Crystal	Symmetry	System	Method	Result	measured
magnesium chromite	I41/amd	-	mBJ	hole mass (harmonic mean over directions) 2.518 m_e; largest spin moment on one atom 2.738 μB	ordered moment 1.94 μB (for Cr, neutron diffraction)
TiSiC2	Cm	+2.4% biaxial strain in the (001) plane	r2SCAN	hole mass (harmonic mean over directions) 1.117 m_e	-